DFT results

Crystal  Symmetry  Case  Functional  Remark  Result  measured
Mg6PtAg2  P-3m1  (10-11)-oriented surface, d_slab = 11.0 Å  r2SCAN  -  mean nearest-neighbour distance 2.683 Å; film thickness t from the outermost nuclear positions 10.12 Å; minimum interatomic distance 2.568 Å  -
Y3Fe2B2N3  I4/mmm  (100) surface, 6.8 Å film  PBEsol  -  mean nearest-neighbour distance 1.907 Å; film thickness t from the outermost nuclear positions 5.202 Å; minimum interatomic distance 1.380 Å  -
In5AlAs6  R3  neutral vacant arsenic site (Va_As) (site 4 of 4), supercell size: 48 atoms  r2SCAN  -  theoretical max. energy gap near E_F 0.970 eV; theoretical gap between the highest occupied and lowest unoccupied levels 0.000 eV  -
MnAsSe  P21/c  (001)-oriented surface, d_slab = 8.0 Å  LDA  doubtful: it includes the strain energy of another functional's geometry  surface energy σ 1.04 J/m^2  -
La2Pt5Zn5  Pmmm  Ag substituting for Pt (next to 6 Zn), 1 in 10  HSE06  -  energy of substitution 1.39 eV  -
delafossite AgAlO2  R-3m  -  OFR2  -  theoretical max. energy gap near E_F 1.529 eV; theoretical gap between the highest occupied and lowest unoccupied levels 1.529 eV  band gap = 3.2 eV (3-layer polytype, powder, diffuse reflectance)
Li2InGaS4  I-4  germanium at the indium position (Ge_In), sublattice concentration 1/4  LDA  doubtful: it includes the strain energy of another functional's geometry  energy of substitution 1.63 eV  -
HfTi7N8  C2/m  oxygen at the nitrogen position (O_N) (site 2 of 4), dopant: O, 12.5%  r2SCAN  -  electronic DOS in a window of about ±0.4 eV centered on the Fermi energy 0.412 states/eV per atom  -
A15 V3Sb  -  silicon at the antimony position (Si_Sb), sublattice concentration 1/8  r2SCAN-L  -  energy of substitution -0.83 eV  -
FeF2  Pa-3  -  PBEsol  -  unit-cell edge length a 5.077 Å  -
Mg5Ga2  C2/c  (001)-oriented surface, d_slab = 4.5 Å  PBEsol  -  mean nearest-neighbour distance 2.777 Å; film thickness t from the outermost nuclear positions 2.868 Å; minimum interatomic distance 2.758 Å  -
HfMnIr2  Fm-3m  -  vdW-DF2  doubtful  electronic DOS in a window of about ±0.4 eV centered on the Fermi energy 0.501 states/eV per atom  -
Ti3FeN  Cmcm  (110)-oriented surface, d_slab = 5.7 Å  LDA  -  electronic DOS in a window of about ±0.2 eV centered on the Fermi energy 0.843 states/eV per atom  -
Ta3Au2  I4/mmm  -  HSE03  -  theoretical energy band gap 0.00 eV  -
SrBi2Al2O7  R32  tin at the bismuth position (Sn_Bi), sublattice concentration 1/8  optB88-vdW  doubtful: it includes the strain energy of another functional's geometry  energy of substitution 0.16 eV  -
tetragonal Heusler FeRh2Sn  -  (100)-oriented surface, d_slab = 8.2 Å  HSE03  -  theoretical energy band gap 0.00 eV  -
WMoSSe3  Pmc21  -  HSE12+SOC  -  theoretical energy band gap 1.63 eV  -
YSc2Pd4In  R-3m  (10-10) surface, 6.7 Å film  LDA  -  electronic DOS in a window of about ±0.2 eV centered on the Fermi energy 0.747 states/eV per atom  -
Nb2Sn3S6Se4  Cm  two-dimensional structure, layer count 2  HISS  doubtful  EA 5.40 eV  -
B2PSb  R3m  (11-20) surface, 8.6 Å film  rSCAN  -  ionization energy 5.08 eV  -
MgHgTe2  Pmn21  -  HSE06  -  E_form -0.65 eV atom⁻¹  -
PuPt2Si2  P4/nmm  Ga substituting for Si (4-fold site), 12.5% Ga  PBEsol  not the ground state  electronic DOS in a window of about ±0.4 eV centered on the Fermi energy 1.774 states/eV per atom; spin polarization ratio near the Fermi energy 70.53 %; net spin magnetic moment per cell 21.34 Bohr magnetons; maximum local spin moment 4.926 Bohr magnetons  -
Zr3TiSeTe7  P3m1  neutral selenium on the tellurium site (Se_Te) (site 7 of 7), supercell size: 36 atoms  rev-vdW-DF2  -  electronic DOS in a window of about ±0.4 eV centered on the Fermi energy 0.459 states/eV per atom  -
AgCu6  Immm  (110)-oriented surface, d_slab = 6.3 Å  r2SCAN  -  electronic DOS in a window of about ±0.2 eV centered on the Fermi energy 0.327 states/eV per atom  -